Calculated properties

B2 PdTi (#221), at 7.5 GPa by SCAN → atomic volume 14.9 A^3/atom; vs experiment: PdTi (Pm-3m) at ambient pressure: volume 16.08 Å³/atom (diffraction)
Al5P3As2 (C2) by PBEsol → atomic volume 21.4 A^3/atom